According to DFT (PBE), trigonal Bi2 Hg1 Si1 in P3m1 has an average volume per atom of 36.2 Å³/atom. At the PET-OMAD-S (machine-learned potential) level, cubic Cu1 Li1 S8 Ti4 in F-43m (uniaxial strain ε = +2% along [111]) shows an average volume per atom of 17.6 Å³/atom. At the MACE-MPA-0 (machine-learned potential) level, Heusler MgNi2In in Fm-3m (+0.75% biaxial strain in the (001) plane) shows an average volume per atom of 14.9 Å³/atom. At the DFT (PBEsol) level, tetragonal O6 Pb2 Ti1 Zr1 in I4mm shows an average volume per atom of 13.3 Å³/atom. At the DFT (PBE) level, Pb4S3Se in Cmmm (+1.5% biaxial strain in the (001) plane) shows an average volume per atom of 28.4 Å³/atom. According to PET-MAD-S 1.6 (machine-learned potential), RbScTi2O6 in I-42m (at 10 GPa) has an average volume per atom of 10.8 Å³/atom. At the r2SCAN meta-GGA level, tetragonal Au2 O2 Se1 in I4/mmm shows an average volume per atom of 14.7 Å³/atom. According to DFT-LDA, AlB2-type YB<sub>2</sub> has an average volume per atom of 11.5 Å³/atom. In experiments on YB2 (P6/mmm), the volume is 11.98 Å³/atom (diffraction).